Computed values

| Formula | Symmetry | Case | expt. | Method | Remark | Result |
|---|---|---|---|---|---|---|
| Hf5N2 | C2/c | Lu in dilute solid solution | - | r²SCAN | - | solution energy of Lu on the Hf site 0.32 eV; solution energy of Lu on the Hf site at saturation 0.68 eV; relaxation volume of Lu on the Hf site 3.4 Å3 |
| hexagonal yttrium indium oxide | P6_3cm | - | - | r²SCAN | - | theoretical minimum direct band gap 2.86 eV |
| Al2CoMn2B2(061) surface | Cmmm | - | - | r²SCAN | - | specific surface energy 1.99 J m⁻² |
| Be3ZnO4 | I-42m | N in an interstitial position | - | r²SCAN | - | binding energy for single-N insertion -5.56 eV; volume change on inserting one N atom 10.2 Å3; change in total magnetization of the cell upon insertion of one N atom 1 μ_B |
| ErAsSe | Pnma | - | - | vdW-DF3-opt2 | - | heat of formation -1.49 eV/atom |
| orthorhombic cesium strontium chloride | Pnma | - | - | r²SCAN+rVV10 | - | elastic shear modulus 8 GPa; modulus of elasticity in tension 23 GPa |
| ZnSiBiSb(01-12) surface | R3m | - | - | GGA-PBEsol | perhaps lowered by a distortion | specific surface energy 0.34 J m⁻² |
| HgAg2Se2(110) surface | C2/m | - | - | r²SCAN+rVV10 | - | specific surface energy 0.37 J m⁻² |
| SnGa2Br6 | R3 | - | - | r²SCAN+rVV10 | - | bulk modulus 11 GPa |
| Na2AgF4 | P21/c | (10-2) surface | - | r²SCAN | - | VBM depth below vacuum 6.25 eV |
| BaCaGa4O8 | Imm2 | - | volume 14.01 Å³/atom (293 K, diffraction) | HSE | - | volume per atom 14.0 Å3/atom |
| SnPbSe2(10-14) surface | R-3m | - | - | RPBE | - | specific surface energy 0.08 J m⁻² |
| V3NbO8 | Cmmm | - | - | HSE | - | volume per atom 10.3 Å3/atom |
| Au2CaSi(110) surface | Pnma | - | - | r²SCAN | - | specific surface energy 0.85 J m⁻² |
| SnCdSbP | Cc | - | - | r²SCAN+rVV10 | - | heat of formation -0.09 eV/atom |
| BaAl4Se7 | Pmn21 | - | - | r²SCAN | - | heat of formation -1.30 eV/atom |